According to PET-OMat-S (machine-learned potential), Cu2HgSiSe4 [I-4] has a minimum optical phonon frequency ω_min at the Γ point (imaginary modes negative) of 39.81 1/cm.

According to PW91, LiNa2CuSe2 [P-6m2] (biaxially strained by +1% in the (0001) plane) has an average volume per atom of 21 Å³/atom.

At the PW91 level, wurtzite InN [P63mc] shows an average volume per atom of 16 Å³/atom. In the lab, it shows a volume of 15.39 Å³/atom (diffraction).

At the DFT-LDA level, TiMo [Cmmm] (+1% [001] uniaxial strain) shows a minimum optical phonon frequency ω_min at the Γ point (imaginary modes negative) of 183.1 1/cm.

According to DFT-LDA, Ag2CuHgAs2S6 [P1] has an average volume per atom of 19 Å³/atom.

According to DFT (PBE), PbZnSSe [Pmm2] (remark: doubtful: the gap is so narrow that the bands may be crossed or inverted) has a calculated band gap of 0.1 eV.

According to DFT (PBEsol), InAl2As3 [P3m1] (+2.4% uniaxial deformation along [0001], cell otherwise fixed) (remark: without LO-TO splitting) has an ω_max(Γ) of 349 1/cm.

According to HSE06 hybrid DFT, In3GaSbP3 [R3m] (biaxially strained by -1% in the (0001) plane) has a calculated band gap of 0.8 eV.

At the DFT (PBE) level, layered LiNiO2 (biaxially strained by +3.6% in the (0001) plane) shows an average volume per atom of 9 Å³/atom.

At the r²SCAN+D4 level, Ga2AlBN4 [Pmm2] shows a directionally averaged hole effective mass (harmonic mean) of 1.486 m₀.

According to PET-MAD-S 1.6 (machine-learned potential), YAl4BN6 [P3m1] has an E_form of -1.3 eV atom⁻¹.

According to SevenNet-0 (machine-learned potential), HfVO4 [Pc] (biaxially strained by +0.75% in the (010) plane) has an average volume per atom of 11 Å³/atom.

According to CHGNet 0.3.0 (machine-learned potential), HfCo2Si [P4/mmm] (+1% [110] uniaxial strain) (remark: doubtful: it relaxed to a cell whose proportions differ from the given one's by over 8%) has an average volume per atom of 13 Å³/atom.

According to SevenNet-0 (machine-learned potential), Ba2CaTi3O9 [P4/mmm] (biaxially strained by +1.5% in the (001) plane) has an E_strain of 5.538 meV/atom and an average in-plane stress (tensile positive) of 4.544 GPa.

At the PBE+D3(BJ) level, GaAl3B4N8 [Pmm2] shows a lattice parameter a of 2.811 Å, a length of lattice vector b of 6.095 Å, a lattice constant c of 10.03 Å, a theoretical density of 2.958 g/cm³ and an avg. NN distance rNN of 1.577 Å.

According to DFT (PBE), thortveitite-type In2Ge2O7 [C2/m] (+3.6% biaxial strain in the (010) plane) has an electron band mass of 0.20 m₀.

According to HSE06 hybrid DFT, stannite Cu2CdSnSe4 [I-42m] (at 4 GPa) has a calculated Eg^dir of 0.438 eV. As measured, Cu2CdSnSe4 (tetragonal, I-42m) at ambient pressure has a band gap of 0.96 eV.

At the rev-vdW-DF2 level, PbC2O4 [P-1] (biaxially strained by +0.5% in the (001) plane) shows a calculated band gap of 2.7 eV.

At the PET-MAD-S 1.6 (machine-learned potential) level, MgAuGa [I-4m2] shows an E_form of -0.1 eV atom⁻¹.

At the PBE+rVV10L level, SrRuS3 [Imma] shows a net spin moment of 0.4 μB per atom.

At the DFT (PBEsol) level, SrYIr4C4 [F222] shows a lattice parameter a of 6.399 Å, a length of lattice vector b of 9.323 Å, a lattice constant c of 9.436 Å, a theoretical density of 11.72 g/cm³, an avg. NN distance rNN of 2.165 Å and a distance from iridium to the closest atom in its first coordination shell of 1.976 Å.

According to DFT (PBEsol), TiV2NbO8 [Immm] (strained +0.75% in shear between [100] and [001]) has an electronic density of states near the Fermi level (within about 0.4 eV) of 0.468 states/eV per atom, a spin polarization near the Fermi level of 85.84 %, a maximum atom-resolved spin moment of 1.028 μB, an E_strain of 0.192 meV/atom and a σ_shear of 0.792 GPa.

According to DFT (PBEsol), Na2CO3 [C2/m] (biaxially strained by +0.75% in the (001) plane) has a calculated band gap of 4.0 eV.

At the AM05 level, rocksalt InTe (at 1 GPa) shows a calculated band gap of 0.0 eV. Measurements on InTe (I4/mcm) at ambient pressure find a band gap of 0.22 eV (polycrystal, optical absorption).

At the PBE0 level, K2CuAs [Cmcm] (biaxially strained by -2.25% in the (001) plane) shows a calculated band gap of 2.5 eV.

According to SevenNet-0 (machine-learned potential), Ni8SiGe7 [Pm] (biaxially strained by +0.8% in the (001) plane) has an E_strain of 0.612 meV/atom and an average in-plane stress (tensile positive) of 0.938 GPa.

At the GFN1-xTB (tight binding) level, anatase TiO2 (-2.25% uniaxial deformation along [001], cell otherwise fixed) shows an E_strain of 2.008 meV/atom and a uniaxial stress (tension positive) of -2.874 GPa.

At the DFT (PBEsol) level, YTaO4 [P-4m2] shows a directionally averaged hole effective mass (harmonic mean) of 1.333 m₀.

According to DFT (PBE), YCl3 [Pm-3m] has a calculated Eg^dir of 4.479 eV.

At the MACE-MPA-0 (machine-learned potential) level, FeNiS4 [P2/m] (-1% [100] uniaxial strain) shows an average volume per atom of 14 Å³/atom.

According to SevenNet-0+D3(BJ) (machine-learned potential), MgSiNSb [P3m1] (+2% uniaxial deformation along [0001], cell otherwise fixed) (remark: doubtful: it relaxed to a cell whose proportions differ from the given one's by over 8%) has a minimum optical phonon frequency ω_min at the Γ point (imaginary modes negative) of 92.70 1/cm.

At the PET-OMat-S (machine-learned potential) level, Sr2ZrCrO6 [P4/mmm] shows an elastic stiffness constant C44 of 81.07 GPa.